{"compound": "monoclinic InGaO3", "space_group": "C2/m", "method": "PBE", "crystal density [g/cm3]": 6.398, "mean nearest-neighbour distance [angstrom]": 1.994, "lattice parameter a [angstrom]": 11.37, "b [angstrom]": 3.197, "cell parameter along the c axis [angstrom]": 6.874, "lattice parameter β (conventional cell) [deg]": 104.9}
{"compound": "HfZr₄N₅", "space_group": "I4/m", "system": "oxygen replacing nitrogen (next to 2 Hf and 4 Zr), 1 in 20", "method": "PW91", "remark": "doubtful: it includes the strain energy of another functional's geometry", "substitutional energy [eV]": -1.01}
{"compound": "Hf₄ZrC₅(110)", "space_group": "C2/m", "system": "12.3 Å film", "method": "PBE", "remark": "doubtful: it includes the strain energy of another functional's geometry", "surface energy per unit area [J/m^2]": 3.66}
{"compound": "Sn₄SSe₂Te", "space_group": "Pm", "system": "atomically thin sheet, 2 layers", "method": "rev-vdW-DF2", "remark": "doubtful", "electron affinity [eV]": 4.14}
{"compound": "3R-WS2", "space_group": "R3m", "system": "sheet, 2 layers", "method": "HSE06@PBE", "remark": "doubtful", "ionization potential (IP) [eV]": 5.41, "observed": "WS2 (R3m): ionisation energy 5.74 eV (film, 1 layer)"}
{"compound": "Mo₂S₃Se", "space_group": "P3m1", "system": "neutral antisite selenium on the molybdenum sublattice (next to 3 S and 3 Se), 24-atom cell", "method": "r2SCAN+D3(BJ)-ATM", "calculated widest gap in the density of states around EF [eV]": 0.299, "calculated HOMO-LUMO energy gap ΔEHL [eV]": 0.032, "observed": "Mo2S3Se (alloy, P63/mmc): optical gap 1.79 eV (1 layer, photoluminescence)"}
{"compound": "dibarium nitride(112̄0)", "space_group": "R3̄m", "system": "3.9 Å film", "method": "PET-OMat-S (machine-learned potential)", "surface energy per unit area [J/m^2]": 0.11}
{"compound": "α-tin(II) selenide", "system": "atomically thin sheet, 3 layers", "method": "rev-vdW-DF2", "ionization potential (IP) [eV]": 4.53, "observed": "SnSe (orthorhombic (GeS-type, Pnma)): ionisation energy 4.92 eV ((100) face, XPS secondary cut-off)"}
{"compound": "rosiaite (lead metaantimonate)", "method": "r2SCAN", "stiffness matrix element C44 [GPa]": 41.21, "Voigt-Reuss-Hill Poisson ratio ν_VRH": 0.304, "longitudinal sound velocity vl (polycrystalline) [km s⁻¹]": 5.011, "isotropic aggregate VS [km s⁻¹]": 2.659, "elastic-constant Debye temperature TD [K]": 361.1}
{"compound": "Hf₂Ti₃C₅", "space_group": "R3̄m", "system": "tungsten replacing titanium (site 2 of 2), 16.7% W", "method": "PBEsol", "electronic DOS in a window of about ±0.4 eV centered on the Fermi energy [states/eV per atom]": 0.209}
{"compound": "Pt₃Au", "space_group": "Pm3̄m", "method": "SevenNet-0 (machine-learned potential)", "mean atomic volume [Å3/atom]": 16.3}
{"compound": "B20 RuGe", "method": "PBEsol", "mean atomic volume [Å3/atom]": 14.1}
{"compound": "TiTaSiGe", "space_group": "Cm", "method": "PBE", "lattice parameter a [angstrom]": 8.953, "b [angstrom]": 3.547, "cell parameter along the c axis [angstrom]": 4.718, "crystal density [g/cm3]": 8.519, "mean nearest-neighbour distance [angstrom]": 2.594, "lattice parameter β (conventional cell) [deg]": 121.0}
{"compound": "MoAlB MAB phase", "space_group": "Cmcm", "method": "LDA", "electronic DOS in a window of about ±0.2 eV centered on the Fermi energy [states/eV per atom]": 0.237}
{"compound": "Au2Pb", "space_group": "I41/amd", "system": "neutral Pb vacancy, under -0.8% of biaxial strain in the (001) plane, 24-atom cell, Pb-rich", "method": "LDA", "remark": "doubtful: it includes the strain energy of another functional's geometry", "formation energy [eV]": 1.09}
{"compound": "manganese dichloride", "space_group": "Ccce", "system": "indium replacing manganese, 1 in 8", "method": "r2SCAN", "cell spin magnetic moment [μ_B]": 4, "max. atomic spin moment ms [μ_B]": 4.417}
{"compound": "NiAgCu₂Al₂", "space_group": "P4mm", "method": "PBE", "lattice parameter a [angstrom]": 3.037, "cell parameter along the c axis [angstrom]": 8.791, "crystal density [g/cm3]": 7.121, "mean nearest-neighbour distance [angstrom]": 2.552, "shortest interatomic distance [angstrom]": 2.483}
{"compound": "silicon dioxide", "space_group": "P6₃22", "system": "tin replacing silicon, 1 in 12", "method": "PBEsol", "substitutional energy [eV]": 4.83}
{"compound": "TiSiC2", "space_group": "P63mc", "method": "PET-OMAD-S (machine-learned potential)", "mean atomic volume [Å3/atom]": 11.6}
{"compound": "boron nitride", "space_group": "F4̄3m", "method": "MACE-MPA-0 (machine-learned potential)", "formation energy [eV atom⁻¹]": -1.27, "observed": "formation enthalpy -266.8 kJ/mol (cubic (c-BN), 298 K, fluorine combustion calorimetry)"}
{"compound": "orthorhombic magnesium silicon nitride(010)", "system": "6.5 Å film", "method": "LDA", "remark": "doubtful: it includes the strain energy of another functional's geometry", "surface energy per unit area [J/m^2]": 2.32}
{"compound": "PbZnS2", "space_group": "Cm", "system": "(010) surface, 7.5 Å film", "method": "HSE06@PBE", "remark": "doubtful: the cells may differ in a second way, such as a distortion that only some of them made, so their differences needn't come from the stated change", "ionization potential (IP) [eV]": 5.81}
{"compound": "Nb₂MoN₃", "space_group": "Cmcm", "method": "PET-MAD-S 1.6 (machine-learned potential)", "formation energy [eV atom⁻¹]": -0.98}
{"compound": "Zn₃S₂Se", "space_group": "Cm", "system": "phosphorus replacing selenium (site 2 of 2), 1 in 6", "method": "HSE06", "calculated widest gap in the density of states around EF [eV]": 1.975, "calculated HOMO-LUMO energy gap ΔEHL [eV]": 0.339, "cell spin magnetic moment [μ_B]": 1, "max. atomic spin moment ms [μ_B]": 0.209}